Calculated properties

1. Ca<sub>5</sub>Te<sub>3</sub> (I4/mmm), compare: mixture: PBEsol V<sub>0</sub> (PBEsol) 35.28 Å3/atom, formation energy calculated with the PBEsol functional -1.155 eV per atom, PBEsol max. site moment 0.00 μ_B
2. TiW4C5 (P63/mmc), compare: mixture: PBEsol V<sub>0</sub> (PBEsol) 10.14 Å3/atom, formation energy calculated with the PBEsol functional -0.391 eV per atom
3. RbMoO<sub>3</sub> (Pm-3m), compare: mixture: PBEsol V<sub>0</sub> (PBEsol) 12.31 Å3/atom, formation energy calculated with the PBEsol functional -2.042 eV per atom
4. Os3Ir2ZnSi4 (R-3m), compare: mixture: PBEsol V<sub>0</sub> (PBEsol) 12.80 Å3/atom, formation energy calculated with the PBEsol functional -0.410 eV per atom
5. W<sub>4</sub>Mo<sub>4</sub>Re<sub>3</sub>Si<sub>22</sub> (C2/m), compare: mixture: PBEsol V<sub>0</sub> (PBEsol) 13.21 Å3/atom, formation energy calculated with the PBEsol functional -0.485 eV per atom
6. Y<sub>5</sub>Ni<sub>10</sub>Al<sub>2</sub> (Imm2), compare: mixture: PBEsol V<sub>0</sub> (PBEsol) 15.82 Å3/atom, formation energy calculated with the PBEsol functional -0.454 eV per atom
7. TaMo7Ge4Si12 (P4/mmm), compare: mixture: PBEsol V<sub>0</sub> (PBEsol) 13.78 Å3/atom, formation energy calculated with the PBEsol functional -0.504 eV per atom
8. Ho<sub>14</sub>Si<sub>4</sub>As<sub>13</sub> (P-3m1), compare: mixture: PBEsol (remark: 4f levels left out) V<sub>0</sub> (PBEsol) 22.54 Å3/atom, formation energy calculated with the PBEsol functional -1.344 eV per atom
9. SrO<sub>2</sub> (strontium peroxide) (I4/mmm), compare: structure: PBEsol V<sub>0</sub> (PBEsol) 13.61 Å3/atom, formation energy calculated with the PBEsol functional -1.974 eV per atom [measured: volume 13.76 Å³/atom (diffraction), formation enthalpy -641.42 kJ/mol (298 K)]
10. Ta3Ru8Sn5 (P4/mmm), compare: mixture: PBEsol V<sub>0</sub> (PBEsol) 15.95 Å3/atom, formation energy calculated with the PBEsol functional -0.233 eV per atom
11. RaZn<sub>7</sub>Sc<sub>16</sub>O<sub>32</sub> (P-43m), compare: mixture: PBEsol V<sub>0</sub> (PBEsol) 12.15 Å3/atom, formation energy calculated with the PBEsol functional -3.005 eV per atom
12. Co2HfSi (Fm-3m), compare: mixture: PBEsol V<sub>0</sub> (PBEsol) 12.75 Å3/atom, formation energy calculated with the PBEsol functional -0.610 eV per atom, PBEsol max. site moment 1.00 μ_B
13. Ta3V4Sn3C5 (R3m), compare: mixture: PBEsol V<sub>0</sub> (PBEsol) 12.99 Å3/atom, formation energy calculated with the PBEsol functional -0.452 eV per atom, PBEsol max. site moment 0.00 μ_B
14. La<sub>5</sub>Ag<sub>2</sub>Sb (I4/mcm), compare: mixture: PBEsol V<sub>0</sub> (PBEsol) 29.22 Å3/atom, formation energy calculated with the PBEsol functional -0.426 eV per atom, PBEsol max. site moment 0.00 μ_B
15. Cs<sub>2</sub>Sc<sub>5</sub>Th<sub>3</sub>As<sub>4</sub>Te<sub>6</sub> (R-3m), compare: mixture: PBEsol V<sub>0</sub> (PBEsol) 28.25 Å3/atom, formation energy calculated with the PBEsol functional -1.293 eV per atom
16. CaScS2 (R-3m), compare: mixture: PBEsol V<sub>0</sub> (PBEsol) 19.24 Å3/atom, formation energy calculated with the PBEsol functional -2.082 eV per atom
17. Na<sub>2</sub>As<sub>7</sub>Te<sub>12</sub> (C2/m), compare: mixture: PBEsol V<sub>0</sub> (PBEsol) 27.03 Å3/atom, formation energy calculated with the PBEsol functional -0.106 eV per atom
18. TaBe2C2 (P-3m1), compare: mixture: PBEsol V<sub>0</sub> (PBEsol) 8.45 Å3/atom, formation energy calculated with the PBEsol functional -0.373 eV per atom
19. Hf<sub>5</sub>Si<sub>3</sub> (P6<sub>3</sub>/mcm), compare: mixture: PBEsol V<sub>0</sub> (PBEsol) 18.00 Å3/atom, formation energy calculated with the PBEsol functional -0.806 eV per atom [measured: formation enthalpy -133.5 kcal/mol (298 K)]